MoSeTe (space group P63mc)
functional: rev-vdW-DF2
mean atomic volume: 22.9 Å³ per atom

barium vanadium niobium oxide Ba2VNbO6 (space group P4/mmm), under uniaxial strain of -0.75% in the [001] direction
functional: PBEsol
mean atomic volume: 12.9 Å³ per atom

hafnium zirconium selenide HfZr3Se8 (space group P1)
functional: PBE
mean atomic volume: 24.0 Å³ per atom

Ba1 O2 S1 Sn1 (space group P4/mmm), 1.5 GPa
functional: LDA
mean atomic volume: 17.3 Å³ per atom

magnesium vanadium iron oxide Mg2VFeO5 (space group C2)
functional: PBE+U
mean atomic volume: 10.9 Å³ per atom

intermetallic AlCu (space group Pm-3m)
functional: PET-MAD-S 1.6 (machine-learned potential)
mean atomic volume: 12.9 Å³ per atom
measured: AlCu (C2/m): volume 14.03 Å³/atom (diffraction)

β-MoGe2 (space group I4/mmm)
functional: PBEsol
mean atomic volume: 14.9 Å³ per atom
measured: MoGe2 (Pnma): volume 15.65 Å³/atom (diffraction)

α-BeCl2
functional: MACE-MPA-0+D3(BJ) (machine-learned potential)
mean atomic volume: 22.6 Å³ per atom
measured: volume 22.58 Å³/atom (diffraction)

copper tantalum oxide CuTaO3 (space group Cmcm)
functional: PBEsol
mean atomic volume: 14.9 Å³ per atom

Cl1 H1 O1 Ti1 (space group Pmm2)
functional: LDA
remark: doubtful
mean atomic volume: 11.1 Å³ per atom

indium scandium nitride In3ScN4 (space group Pm)
functional: PBE
mean atomic volume: 15.7 Å³ per atom

B2 MnPd (space group Pm-3m), +0.5% biaxial strain in the (001) plane
functional: SevenNet-l3i5 (machine-learned potential)
mean atomic volume: 15.3 Å³ per atom
measured: unstrained MnPd (Pm-3m): volume 15.63 Å³/atom (diffraction)

calcium aluminum hafnium oxide CaAl2HfO6 (space group Imm2), 4 GPa
functional: PBE
mean atomic volume: 10.0 Å³ per atom

Ge2 O6 Sn1 (space group C2), ordered P1 structure with 33% unlike-atom pairs
functional: MACE-MPA-0 (machine-learned potential)
mean atomic volume: 15.7 Å³ per atom

scandium aluminum oxide ScAlO3 (space group Pm-3m)
functional: LDA
mean atomic volume: 9.2 Å³ per atom
measured: ScAlO3 (Pnma): volume 9.30 Å³/atom (diffraction)

scandium yttrium nitride ScYN2 (space group C2/m)
functional: PBEsol
mean atomic volume: 12.8 Å³ per atom

indium gallium aluminum nitride In2GaAl2N5 (space group R3m)
functional: LDA
mean atomic volume: 12.4 Å³ per atom

barium sulfide BaS (space group P63/mmc), under uniaxial strain of +1.6% in the [1-100] direction
functional: PBE
mean atomic volume: 33.5 Å³ per atom
measured: unstrained BaS (Fm-3m): volume 32.58 Å³/atom (diffraction)

As2 C1 Ca3 Zr1 (space group P-6m2)
functional: MACE-MPA-0 (machine-learned potential)
mean atomic volume: 25.5 Å³ per atom

silver iron nickel oxide Ag2FeNi3O8 (space group R-3m)
functional: MACE-MPA-0 (machine-learned potential)
mean atomic volume: 11.5 Å³ per atom

intermetallic Au3In2 (space group P-3m1)
functional: vdW-DF-cx
mean atomic volume: 21.2 Å³ per atom

intermetallic LiMg2Zn (space group Fm-3m)
functional: PET-OMat-S (machine-learned potential)
mean atomic volume: 18.1 Å³ per atom

rammelsbergite (NiAs2) (space group Pnnm), +2.4% biaxial strain in the (001) plane
functional: MACE-MPA-0 (machine-learned potential)
mean atomic volume: 16.8 Å³ per atom
measured: unstrained NiAs2 (Pnnm): volume 16.29 Å³/atom (diffraction)

TaMoCN (space group P3m1)
functional: PBEsol
mean atomic volume: 10.5 Å³ per atom

magnesium cadmium selenide MgCdSe2 (space group R3m)
functional: PET-MAD-S 1.6 (machine-learned potential)
mean atomic volume: 27.5 Å³ per atom

Heusler Co2MnGa, 12 GPa
functional: MACE-MPA-0 (machine-learned potential)
mean atomic volume: 11.1 Å³ per atom

Bi2O2Se (space group I4/mmm)
functional: PBE
mean atomic volume: 19.1 Å³ per atom
measured: volume 18.49 Å³/atom (diffraction)

B2 C2 Cd3 Si3 (space group P-6m2)
functional: PET-MAD-S 1.6 (machine-learned potential)
mean atomic volume: 14.3 Å³ per atom

scandium yttrium oxide ScYO3 (space group P63/mmc), 9 GPa
functional: PET-OMat-S (machine-learned potential)
mean atomic volume: 13.5 Å³ per atom

magnesium zinc oxide MgZnO2 (space group R3m), ε_biax = +1.2% in the (0001) plane
functional: PET-OMAD-S (machine-learned potential)
mean atomic volume: 12.0 Å³ per atom

Cd5 S2 Se1 Te2 (space group R3m), ε_biax = -1% in the (0001) plane
functional: Stillinger-Weber (force field)
mean atomic volume: 28.4 Å³ per atom

C2 Co6 Ge1 Zn1 (space group P4/mmm), ε_biax = -1.6% in the (001) plane
functional: PET-OMAD-S (machine-learned potential)
mean atomic volume: 9.8 Å³ per atom